{"compound": "ordered Hf0.5Ti0.5Si0.5Ge0.5", "space_group": "Pm, monoclinic", "system": "-1% (001) biaxial strain", "method": "GGA-PBEsol", "volume [Å³/atom]": 16.0}
{"compound": "ordered Hf0.5Zr0.5O2", "space_group": "I-4m2, tetragonal", "method": "LDA", "volume [Å³/atom]": 13.6}
{"compound": "ordered Sn0.875Ge0.125", "space_group": "P-43m, cubic", "system": "-1.5% (110) biaxial strain", "method": "LDA", "volume [Å³/atom]": 30.9}
{"compound": "Br2FNa", "space_group": "P4/mmm, tetragonal", "system": "under 1.5 GPa pressure", "method": "GGA-PBE", "volume [Å³/atom]": 23.4}
{"compound": "FeH2InS4", "space_group": "Pm, monoclinic", "method": "GGA-PBEsol", "volume [Å³/atom]": 16.4}
{"compound": "Gd2Pt3Si2", "space_group": "Pbam, orthorhombic", "method": "PBE+U", "volume [Å³/atom]": 18.3}
{"compound": "ordered Mg0.5Zn0.5O", "space_group": "P-4m2, tetragonal", "system": "+1.5% (001) biaxial strain", "method": "rigid-ion Morse (force field)", "volume [Å³/atom]": 11.9}
{"compound": "Ga7Te10", "space_group": "R32, rhombohedral", "system": "uniaxially strained by +2.4% along [1-100]", "experiment": "unstrained Ga7Te10 (R32): volume = 31.10 Å³/atom (diffraction)", "method": "MACE-MPA-0 (machine-learned potential)", "volume [Å³/atom]": 34.0}
{"compound": "ordered In0.5Ga0.5As", "space_group": "P3m1, trigonal", "system": "+1.6% (0001) biaxial strain", "method": "GFN1-xTB (tight binding)", "volume [Å³/atom]": 25.8}
{"compound": "ordered Sn0.5Ge0.25Si0.25O2", "space_group": "Cmmm, orthorhombic", "system": "uniaxially strained by +1.5% along [010]", "method": "rigid-ion Morse (force field)", "volume [Å³/atom]": 10.5}
{"compound": "Ba2O6SnTi", "space_group": "P4/mmm, tetragonal", "system": "+1% (001) biaxial strain", "method": "rigid-ion Morse (force field)", "volume [Å³/atom]": 13.6}
{"compound": "Ge2Sn3", "space_group": "R-3m", "method": "GGA-PBEsol", "volume [Å³/atom]": 30.1}
{"compound": "tetragonal zirconium oxysulfide", "space_group": "P4/nmm, tetragonal", "experiment": "ZrOS (P213): volume = 15.40 Å³/atom (diffraction)", "method": "r²SCAN", "volume [Å³/atom]": 13.8}
{"compound": "double perovskite barium iron molybdate", "system": "under 4 GPa pressure", "experiment": "Ba2FeMoO6 (Fm-3m) at ambient pressure: volume = 13.13 Å³/atom (diffraction)", "method": "SevenNet-0 (machine-learned potential)", "volume [Å³/atom]": 13.6}
{"compound": "PbHg2SSe2", "space_group": "P-3m1", "method": "GGA-PBE", "volume [Å³/atom]": 25.0}
{"compound": "BiKO6Zr2", "space_group": "Pmm2, orthorhombic", "system": "under 7.5 GPa pressure", "method": "MACE-MPA-0 (machine-learned potential)", "volume [Å³/atom]": 14.3}